Simulation summary

We ran HSE06+D4 on In2GaPAs2 (Cm) (+2% biaxial strain in the (001) plane, other dimensions held) (remark: doubtful: the step to a band edge, which was taken from another method's bands, may not hold here) and found that its theoretical minimum direct band gap is 0.682 eV.
When In2WO6 (P4_2/mnm) (+1% biaxial strain in the (001) plane) is calculated with GGA-PBE, the theoretical minimum direct band gap is 1.486 eV.
We ran GGA-PBE on YAlSi2O7 (C2) (on the lattice of YScSi2O7) and found that its theoretical minimum direct band gap is 4.128 eV.
When Na2As2SnS6 (P-3) is calculated with GW (G0W0 from PBE), the theoretical minimum direct band gap is 2.428 eV.
We ran DFT-LDA on lutetium sesquioxide (P-3m1) and found that its theoretical minimum direct band gap is 4.483 eV. In experiments on Lu2O3 (Ia-3), the band gap is 5.5 eV.
When cubic strontium titanium trioxide (Pm-3m) is calculated with AM05, the theoretical minimum direct band gap is 2.188 eV. In experiments on SrTiO3 (Pm-3m), the smallest direct gap is 3.75 eV (perovskite, ellipsometry).
When β-indium(II) selenide (at 0.5 GPa) is calculated with DFT-LDA, the theoretical minimum direct band gap is 0.197 eV. Measurements on InSe (P63/mmc) at ambient pressure find a band gap of 1.28 eV.
We ran HSE06@PBE on Al4PAs3 (Pmm2) and found that its theoretical minimum direct band gap is 2.073 eV.
When Ru2GeSi (P2_1) (on the lattice of Ni2GeSi) is calculated with HSEsol (remark: doubtful: the step to a band edge, which was taken from another method's bands, may not hold here), the theoretical minimum direct band gap is 0.529 eV. As measured, unstrained RuSi0.5Ge0.5 (alloy, P213) has a band gap of 0.2 eV (electrical transport).
We ran HSE06 hybrid DFT on CsRbCl2 (P4/mmm) (+2% biaxial strain in the (001) plane) and found that its theoretical minimum direct band gap is 5.936 eV.
We ran GGA-PBE on LaHfNO2 (Pmma) (on the lattice of LaTiNO2) and found that its theoretical minimum direct band gap is 1.328 eV. In experiments on unstrained LaHfNO2 (Pnma), the band gap is 3.35 eV.
When SiWO5 (Pm) (+1.5% biaxial strain in the (001) plane, other dimensions held) is calculated with HSE06@PBE, the theoretical minimum direct band gap is 4.215 eV.